{"compound": "BaAu2GaSi (100)", "space_group": "P4/nmm, No. 129", "system": "9.1 Å film", "method": "r2SCAN+SOC", "work function [eV]": 3.6}
{"compound": "Ti2Ta2Ru3Cu (11-20)", "space_group": "R3m, No. 160", "system": "6.6 Å film", "method": "HSE06", "work function [eV]": 4.5}
{"compound": "MnIr3 (111)", "space_group": "Pm-3m, No. 221", "system": "6.5 Å film", "method": "HSE06", "remark": "doubtful: it includes the strain energy of another functional's geometry", "surface energy [J/m²]": 2.1}
{"compound": "GaAlGe", "system": "(110)-oriented slab, about 11 Å thick (on the ordered crystal's own axes)", "method": "MS0", "work function [eV]": 4.3}
{"compound": "Ca3PdGa3Ge2", "space_group": "P31m, No. 157", "system": "point defect Si_Ge, 1 in 6", "method": "SOGGA", "density of states within about 0.4 eV of the Fermi level [states/eV per atom]": 0.342}
{"compound": "ordered In0.25Ga0.75N", "space_group": "I-42m, No. 121", "method": "HSE06", "volume [Å³ per atom]": 12}
{"compound": "Hf2Fe3Sn", "space_group": "P6_3/mmc, No. 194", "method": "PET-OMat-S (machine-learned potential)", "bulk modulus [GPa]": 128}
{"compound": "TaMo3Si2Ge6", "space_group": "Pm", "system": "W substituting for Mo (next to 5 Ge and 4 Si), 1 in 6", "method": "r2SCAN+SOC", "density of states within about 0.4 eV of the Fermi level [states/eV per atom]": 0.209}
{"compound": "Nb3Mo13", "space_group": "Pm-3m", "system": "Re substituting for Mo (site 3 of 4), 1 in 26", "method": "PBEsol", "density of states within about 0.4 eV of the Fermi level [states/eV per atom]": 0.510}
{"compound": "CrVO4-type thallium(III) phosphate", "system": "point defect In_Tl, 1 in 6", "method": "r2SCAN+D3(BJ)-ATM+SOC", "remark": "doubtful: it includes the strain energy of another functional's geometry", "substitution energy [eV]": -3.1}
{"compound": "ε-iron monosilicide", "system": "point defect Ru_Si, 1 in 16", "method": "r2SCAN+rVV10", "remark": "doubtful: the moment doesn't fit the electron count, so bands are partly filled on this k-mesh", "net spin moment of the cell [μB]": 22.51, "largest spin moment on one atom [μB]": 2.332}
{"compound": "TiCoAl4", "space_group": "Amm2", "system": "neutral Al vacancy (site 2 of 4), 36-atom cell", "method": "PBEsol", "density of states within about 0.4 eV of the Fermi level [states/eV per atom]": 0.592}
{"compound": "strontium orthostannate (Sr2SnO4)", "space_group": "Cmce, No. 64", "system": "point defect Cd_Sr, 1 in 8", "method": "r2SCAN+SOC", "calculated widest gap near the Fermi level [eV]": 3.027, "calculated gap between filled and empty levels [eV]": 3.027, "experiment": "undoped Sr2SnO4 (Cmce): optical gap 4.6 eV (roughly, at an unstated temperature, by optical absorption)"}
{"compound": "Hg2Mg4SSe5", "space_group": "Cm, No. 8", "method": "PBEsol", "calculated band gap [eV]": 1.0}
{"compound": "ordered In0.5Al0.5S", "space_group": "I4/mcm, No. 140", "method": "PET-MAD-S 1.6 (machine-learned potential)", "remark": "without LO-TO splitting", "highest zone-center phonon frequency [cm⁻¹]": 516}
{"compound": "ordered Ge0.3125Si0.6875", "space_group": "Cm, No. 8", "system": "point defect B_Si (site 11 of 11), 1 in 22", "method": "HSE06", "remark": "doubtful: the cell isn't fully relaxed", "substitution energy [eV]": 1.2}
{"compound": "InAl3P2Sb2", "space_group": "Cmm2", "method": "r2SCAN+D4", "remark": "doubtful: it includes the strain energy of another functional's geometry", "formation energy [eV per atom]": -0.4}
{"compound": "Hf2Co2Pt2ZnAl", "space_group": "P-4m2, No. 115", "method": "PBEsol", "density of states within about 0.4 eV of the Fermi level [states/eV per atom]": 0.603, "spin polarisation near the Fermi level [%]": -10.69, "largest spin moment on one atom [μB]": 1.013}
{"compound": "Ta3W3Mo2", "space_group": "Immm, No. 71", "method": "HSE06", "calculated band gap [eV]": 0.0}
{"compound": "In2CrMnO6", "space_group": "P1, No. 1", "method": "HSE06", "lattice constant a [Å]": 5.156, "lattice constant b [Å]": 5.282, "lattice constant c [Å]": 5.420}
{"compound": "Ba2LaAu", "space_group": "P4mm, No. 99", "method": "BEEF-vdW", "density of states within about 0.2 eV of the Fermi level [states/eV per atom]": 1.462, "mean Fermi velocity [10⁵ m/s]": 2.432}
{"compound": "Ti12Al3CdP2", "space_group": "P-6, No. 174", "method": "r2SCAN", "volume [Å³ per atom]": 16}
{"compound": "ZrMo2ReS8", "space_group": "Pmm2, No. 25", "system": "point defect Fe_Mo (site 2 of 2), 1 in 4", "method": "r2SCAN", "remark": "doubtful: it includes the strain energy of another functional's geometry", "substitution energy [eV]": 1.9}
{"compound": "Ca2Ni3As4", "space_group": "P4mm, No. 99", "system": "point defect P_As (5-fold site), 1 in 16", "method": "r2SCAN+SOC", "density of states within about 0.4 eV of the Fermi level [states/eV per atom]": 0.516}
{"compound": "CaGaAl2 (001)", "space_group": "Pnma, No. 62", "system": "11.3 Å film", "method": "PET-OMAD-S (machine-learned potential)", "surface energy [J/m²]": 0.8}
{"compound": "BaCdAsF", "space_group": "P4/nmm, No. 129", "method": "PBEsol", "volume [Å³ per atom]": 23}
{"compound": "AgSn (110)", "space_group": "I4/m, No. 87", "system": "15.0 Å film", "method": "r2SCAN+D3(BJ)", "remark": "doubtful: it includes the strain energy of another functional's geometry", "surface energy [J/m²]": 0.7}
{"compound": "OsTlO3", "space_group": "R-3, No. 148", "method": "SevenNet-l3i5 (machine-learned potential)", "bulk modulus [GPa]": 32}
{"compound": "Ho2Fe6BC3", "space_group": "P-6m2", "method": "mBEEF", "remark": "doubtful: it includes the strain energy of another functional's geometry", "formation energy [eV per atom]": 0.1}
{"compound": "NbCoGe", "space_group": "F-43m", "system": "(110) surface, 14.0 Å film", "method": "HISS", "ionization potential [eV]": 4.5}
{"compound": "RaPtCl6", "space_group": "R-3m, No. 166", "method": "PET-MAD-S 1.6 (machine-learned potential)", "volume [Å³ per atom]": 27}
{"compound": "ordered In0.875Ga0.125P0.75As0.25", "space_group": "P3m1, No. 156", "system": "point defect Sn_In (site 7 of 7), 1 in 21", "method": "r2SCAN+rVV10+SOC", "remark": "doubtful", "substitution energy [eV]": 1.1}